Computed values

optB88-vdW predicts that hexagonal FeCo$_5$ [No. 189] has a density of electronic states g(E) within roughly 0.2 eV on either side of the Fermi level of 1.119 states/eV per atom, a spin polarization near the Fermi level of -44.93 % and a largest atomic spin magnetic moment of 2.337 μB. r²SCAN gives monoclinic Na$_2$Cu$_2$TiTe$_4$ [No. 12] a density of electronic states g(E) within roughly 0.2 eV on either side of the Fermi level of 0.206 states/eV per atom. GGA-PBEsol predicts that tetragonal Zr$_4$MgSn [No. 97] (using the Zr$_4$AlSn cell parameters) has a density of electronic states g(E) within roughly 0.2 eV on either side of the Fermi level of 0.984 states/eV per atom, a free-carrier plasma energy averaged over all directions of 2.621 eV, a bare in-plane plasma frequency ω$_p$,ab of 2.327 eV, an unscreened plasma frequency along c of 3.126 eV, a bulk resistivity × MFP, directional mean of 19.28 10⁻¹⁶ Ω m² and a ρ$_{0λ}$ within the basal plane of 24.09 10⁻¹⁶ Ω m². DFT-LDA gives hexagonal ZrTe (zirconium monotelluride) [No. 187] ((10-10) biaxial strain, ε = +1.6%) a density of electronic states g(E) within roughly 0.2 eV on either side of the Fermi level of 0.133 states/eV per atom, a total energy per atom referenced to zero strain of 6.965 meV/atom and an average of the two in-plane principal stresses (tension taken as positive) of 3.044 GPa. DFT-LDA predicts that ThCr2Si2-type LaCo2P2 [I4/mmm] (at 6 GPa) has a density of electronic states g(E) within roughly 0.2 eV on either side of the Fermi level of 0.809 states/eV per atom, a spin polarization near the Fermi level of 18.00 % and a largest atomic spin magnetic moment of 0.427 μB. Experimentally, LaCo2P2 (I4/mmm) at ambient pressure has an ordered moment of 0.46 μB (single crystal, for Co, 2 K, spontaneous magnetisation per Co). DFT-LDA predicts that TiZn2Si [P4/mmm] has a density of electronic states g(E) within roughly 0.2 eV on either side of the Fermi level of 0.308 states/eV per atom and a mean Fermi velocity ⟨v$_F$⟩ of 6.079 10⁵ m/s. r²SCAN predicts that tetragonal MoCu$_3$Zn$_2$ [No. 123] has a density of electronic states g(E) within roughly 0.2 eV on either side of the Fermi level of 0.427 states/eV per atom, a free-carrier plasma energy averaged over all directions of 6.997 eV, a bare in-plane plasma frequency ω$_p$,ab of 7.676 eV, an unscreened plasma frequency along c of 5.387 eV, a bulk resistivity × MFP, directional mean of 8.029 10⁻¹⁶ Ω m² and a ρ$_{0λ}$ within the basal plane of 6.829 10⁻¹⁶ Ω m². r²SCAN gives trigonal CaMgPd$_2$Al$_2$ [No. 164] a density of electronic states g(E) within roughly 0.2 eV on either side of the Fermi level of 0.391 states/eV per atom, a free-carrier plasma energy averaged over all directions of 6.222 eV, a bare in-plane plasma frequency ω$_p$,ab of 6.930 eV, an unscreened plasma frequency along c of 4.482 eV, a bulk resistivity × MFP, directional mean of 11.08 10⁻¹⁶ Ω m² and a ρ$_{0λ}$ within the basal plane of 9.270 10⁻¹⁶ Ω m². HISS predicts that orthorhombic ordered Zr$_{0.5}$Ti$_{0.5}$Si [No. 31] has a density of electronic states g(E) within roughly 0.2 eV on either side of the Fermi level of 0.172 states/eV per atom. r²SCAN gives ZrVAs2 [P63mc] (remark: not the ground state) a density of electronic states g(E) within roughly 0.2 eV on either side of the Fermi level of 0.587 states/eV per atom, a spin polarization near the Fermi level of 30.74 % and a largest atomic spin magnetic moment of 2.176 μB. r²SCAN gives A15 Nb3Ge [Pm-3n] (-0.75% uniaxial strain along [110]) a density of electronic states g(E) within roughly 0.2 eV on either side of the Fermi level of 1.226 states/eV per atom, a total energy per atom referenced to zero strain of -1.762 meV/atom and a σ (uniaxial, tension positive) of -0.282 GPa. DFT-LDA predicts that hexagonal Sr$_2$Zn$_2$GeSn [No. 187] has a density of electronic states g(E) within roughly 0.2 eV on either side of the Fermi level of 0.275 states/eV per atom.